{"formula": "AsPPt", "sg": "P213", "xc": "r2SCAN", "O2 uptake by weight in the first reaction step [%]": 10.6}
{"formula": "Al3Co5O12", "sg": "Pc", "xc": "r²SCAN+U", "compression modulus [GPa]": 266}
{"formula": "GdRu2W", "sg": "Fm-3m", "xc": "r2SCAN", "compression modulus [GPa]": 195}
{"formula": "Br5CoFHf", "sg": "P21", "xc": "r²SCAN+U", "formation energy [eV per atom]": -1.60}
{"formula": "Cl7CsNa2Pb2", "sg": "I4/mmm", "xc": "PBEsol", "volume per atom [A^3/atom]": 30.2}
{"formula": "CsRbBi2O4", "sg": "C2", "xc": "r2SCAN", "mass per unit volume [g/cm3]": 6.29, "energy relative to competing phases [meV atom⁻¹]": 8, "cohesive energy [eV per atom]": 3.62}
{"formula": "BF5H3P", "sg": "P1", "xc": "r²SCAN+D4", "formation energy [eV per atom]": -1.92}
{"formula": "HfSiTa", "sg": "Pnma", "xc": "r2SCAN", "volume per atom [A^3/atom]": 17.5}
{"formula": "Cl3CrFLi2", "sg": "C2/m", "xc": "r²SCAN+U", "volume per atom [A^3/atom]": 18.1}
{"formula": "CsFe2Te3", "sg": "Cmcm", "case": "transition: Néel", "xc": "r²SCAN linear response", "Curie-Weiss temperature from linear response [K]": -888, "magnon band width W_mag (linear-response method) [meV]": 260, "linear-response magnon speed [km s⁻¹]": 76.2}
{"formula": "Al2Mn2Pt", "sg": "Cmmm", "xc": "r²SCAN+rVV10", "maximum local moment m_max [μB]": 3.89, "J_s [T]": 0.00, "abs((N_↑ − N_↓)/(N_↑ + N_↓)) at E_F [%]": 0.0, "energy advantage of parallel spin alignment over the best alternative arrangement [meV per magnetic atom]": -21.5}
{"formula": "LiAlS2", "sg": "Pna21", "xc": "G0W0 with the Bethe-Salpeter equation (from r²SCAN)", "theoretical G0W0+BSE optical gap [eV]": 5.75, "G0W0-BSE energy of the first direct exciton [eV]": 5.75, "theoretical electron–hole binding energy counted in the optical gap E_opt [eV]": 0.55}
{"formula": "AlF5Pd", "sg": "Imma", "case": "nonmagnetic calculation", "xc": "r²SCAN+rVV10", "formation energy [eV per atom]": -2.74}
{"formula": "O4Pt3Zn", "sg": "Cmmm", "case": "nonmagnetic calculation", "xc": "r2SCAN", "formation energy [eV per atom]": -0.70}
{"formula": "Cs2CoSiO5", "sg": "R3m", "xc": "r²SCAN+U", "volume per atom [A^3/atom]": 22.1}
{"formula": "MgFe2S4", "sg": "R3m", "xc": "r2SCAN", "volume per atom [A^3/atom]": 18.9}
{"formula": "Zr2Hg3Cd3", "sg": "R-3m", "xc": "r2SCAN", "mass per unit volume [g/cm3]": 10.99, "energy relative to competing phases [meV atom⁻¹]": -12, "cohesive energy [eV per atom]": 2.14, "DOS at the Fermi level [per eV per atom]": 0.65}
{"formula": "ordered Mg1.5Zn1.5N2", "sg": "R32", "xc": "HSE06", "theoretical smallest direct band-gap energy E_g,dir [eV]": 1.89, "mass per unit volume [g/cm3]": 4.70}
{"formula": "Pb3C12ClF5", "sg": "P1", "xc": "r²SCAN+rVV10", "mass per unit volume [g/cm3]": 5.25, "energy relative to competing phases [meV atom⁻¹]": 40, "cohesive energy [eV per atom]": 6.13}
{"formula": "B3O6Tb", "sg": "R3", "xc": "PBE", "remark": "4f moments left out", "total magnetic moment per atom [μB per atom]": 0.00}
{"formula": "F6FeNi", "sg": "C2/c", "xc": "r²SCAN+U", "mass per unit volume [g/cm3]": 2.94}
{"formula": "CrMn2O9Pb2", "sg": "P-1", "xc": "r²SCAN+U", "formation energy [eV per atom]": -1.73}
{"formula": "CuReO4", "sg": "I-4", "xc": "PBE", "formation energy [eV per atom]": -1.36}
{"formula": "Zr6BeAs2", "sg": "P-62m", "xc": "r2SCAN", "formation energy [eV per atom]": -0.78}
{"formula": "C5TiW4", "sg": "R3m", "xc": "r2SCAN", "total magnetic moment per atom [μB per atom]": 0.00}
{"formula": "9R-BaMnO3", "sg": "R-3m", "xc": "r²SCAN+rVV10", "volume per atom [A^3/atom]": 12.7, "expt.": "volume 12.93 Å³/atom (diffraction)"}
{"formula": "Ca3BN3", "sg": "P4/mmm", "xc": "the RPA on formation and cohesion (on PBEsol's orbitals)", "formation energy in the random phase approximation [eV per atom]": -1.14, "E_coh (RPA) [eV per atom]": 4.63}
{"formula": "AlB2Ir5Mg2", "sg": "P4/mbm", "xc": "r2SCAN", "mass per unit volume [g/cm3]": 13.66, "energy relative to competing phases [meV atom⁻¹]": -55, "cohesive energy [eV per atom]": 6.17, "DOS at the Fermi level [per eV per atom]": 0.25}
{"formula": "ScZr3", "sg": "Pm-3m", "xc": "PBE", "formation energy [eV per atom]": 0.03}
{"formula": "Ba4CuO5", "sg": "P21/m", "xc": "r2SCAN", "total magnetic moment per atom [μB per atom]": 0.00}
{"formula": "AlLiO2", "sg": "R3m", "xc": "PBE", "mass per unit volume [g/cm3]": 3.28, "energy relative to competing phases [meV atom⁻¹]": 45, "cohesive energy [eV per atom]": 5.50, "expt.": "AlLiO2 (phase not stated): density 2.55 g/cm³"}
{"formula": "Cs2Pb5Pd", "sg": "Cmcm", "xc": "r²SCAN+rVV10", "volume per atom [A^3/atom]": 41.4}